First-principles data

TaW4 [C2/m] / LDA / V/N 15.7 Å3/atom
CuAu-type In0.5Ga0.5P / PBEsol+D3(BJ) / V/N 22.3 Å3/atom
ordered Ti0.5Hf0.5O2 [Cmmm], (001)-plane biaxial strain: -0.8% / PBEsol / V/N 11.3 Å3/atom
A-type Lu2O3 [P-3m1], (0001)-plane biaxial strain: +1.5% / PBEsol / V/N 12.7 Å3/atom; vs experiment: unstrained Lu2O3 (I213): volume 13.94 Å³/atom (diffraction)
TlCuO [Pmmm] / PBE / V/N 19.6 Å3/atom
NbWMo [P3m1], at p = 2 GPa / PET-OMat-S (machine-learned potential) / V/N 16.5 Å3/atom
Mg3Ru2 [P4132] / PBEsol / V/N 16.3 Å3/atom; vs experiment: volume 16.68 Å³/atom (293 K, diffraction)
ordered Al0.5Ga0.5P [P-4m2] / GFN1-xTB (tight binding) / V/N 21.9 Å3/atom
BeCu2SiC2 [P-6m2] / rev-vdW-DF2 / V/N 10.6 Å3/atom
Sn5SiC6 [P31m] / PBEsol / V/N 14.8 Å3/atom
double perovskite Ba2CaTeO6 / PBEsol / V/N 14.8 Å3/atom
KNaLi2Se2 [P4mm], (001)-plane biaxial strain: +2% / PET-OMat-S (machine-learned potential) / V/N 23.3 Å3/atom
ZrTiSe4 [Cmmm] / MACE-MPA-0 (machine-learned potential) / V/N 25.3 Å3/atom; vs experiment: ZrTiSe4 (P2/m): volume 23.13 Å³/atom (diffraction)
Sr2ZrTiO6 [P4/mmm], at p = 6 GPa / rigid-ion Morse (force field) / V/N 12.9 Å3/atom
TiNiAl2 [Pmc21] / PBEsol / V/N 14.0 Å3/atom
Mg2TiSiO6 [R3], at p = 9 GPa / rigid-ion Morse (force field) / V/N 9.5 Å3/atom
Hf2Ni2GeSi3 [Pm] / LAK / V/N 15.6 Å3/atom
ordered Ga0.25Al0.75S [I-42m], at p = 2.5 GPa / MACE-MPA-0 (machine-learned potential) / V/N 20.3 Å3/atom
CrB-type NiB, uniaxial strain ∥ [001]: -0.75% / PBEsol / V/N 7.8 Å3/atom; vs experiment: unstrained NiB (Cmcm): volume 8.02 Å³/atom (diffraction)
Al3SbAs2 [P3m1] / PBEsol / V/N 24.9 Å3/atom
Sb2Se2Te [R-3m], -1% biaxial strain in the (0001) plane / LDA / V/N 27.0 Å3/atom; vs experiment: unstrained Sb2Se2Te (R3m): volume 28.79 Å³/atom (diffraction)
Ge2As2STe4 [R3m] / rev-vdW-DF2 / V/N 26.7 Å3/atom
TaMo [Cmmm] / PET-OMat-S (machine-learned potential) / V/N 17.0 Å3/atom
YPb3 [Pm-3m] / PBE / V/N 29.4 Å3/atom; vs experiment: volume 27.89 Å³/atom (diffraction)